Calculated properties

AlCu₂Ta (space group P4/mmm) / GGA-PBEsol / lowest Γ-point phonon frequency excluding acoustic modes (imaginary reported as negative) 133.9 cm-1
Ni₃Mo (space group Pmmn), (010) in-plane biaxial strain of +1.2% / PET-OMat-S (machine-learned potential) / atomic volume 12.0 Å^3/atom [measured: unstrained Ni3Mo (Pmmn): volume = 11.90 Å³/atom (diffraction)]
Sc2CoPb (space group P4/mmm) / MGGAC (remark: doubtful) / magnetic moment per atom 0.16 μ_B/atom
Gd3AlO (space group P-4m2), at 6 GPa / HSE12s / calculated bandgap energy 0.00 eV